Simulation summary

[SCAN+rVV10] Ca2HfZrSbP3 (Pm), at 1 GPa: mean density of states in a window of roughly ±0.2 eV centred on E_F = 0.154 states/eV per atom
[HSE06] W2RuIr (No. 139): cell volume per atom = 14.6 Å^3/atom
[r²SCAN] Hf4Au4InGa3 (No. 215), external pressure of 2 GPa: cell volume per atom = 20.3 Å^3/atom
[r²SCAN] TaPd2 (No. 71), -2.25% [001] uniaxial strain: cell volume per atom = 15.4 Å^3/atom; vs measured: unstrained TaPd2 (Immm): volume = 15.36 Å³/atom (diffraction)
[PET-MAD-S 1.6 (machine-learned potential)] V2In2N (No. 166): Voigt–Reuss–Hill shear modulus = 54.21 GPa, Young's modulus (Voigt–Reuss–Hill average) = 139.6 GPa, elastic stiffness coefficient c11 = 170.4 GPa, elastic stiffness coefficient c12 = 88.64 GPa, elastic stiffness coefficient c13 = 58.90 GPa, elastic stiffness coefficient c33 = 233.8 GPa
[r²SCAN] LaTi2AlC (No. 123): mean density of states in a window of roughly ±0.4 eV centred on E_F = 0.910 states/eV per atom, highest Gamma-point phonon wavenumber of the calculated cell = 548.6 cm⁻¹
[optB88-vdW] Li2CdGeS2Se2 (C2): formation energy per atom = -0.91 eV/atom
[r²SCAN] Ta2TiCN2 (No. 40): formation energy per atom = -1.06 eV/atom
[PBEsol] Sr2RuAlO6 (No. 225), (001) plane strained biaxially by +0.5% (remark: not the ground state; without LO-TO splitting): maximum zone-center phonon frequency (no LO-TO splitting) = 798 cm⁻¹
[r²SCAN] AuCd-type MoPt, under +1.2% shear between [010] and [001]: mean NN distance = 2.729 Å, shortest Pt–X distance (X in the first shell) = 2.729 Å, largest Pt–ligand distance in the first coordination shell = 2.845 Å
[HSE06] orthorhombic sodium fluoborate, external pressure of 1.5 GPa: largest F–ligand distance in the first coordination shell = 1.396 Å, volumetric change = -5.328 %
[PBEsol] NaGaSnO4 (No. 82): long-wavelength refractive index n_∞ averaged over polarisation directions = 1.791, extraordinary minus ordinary refractive index = 0.030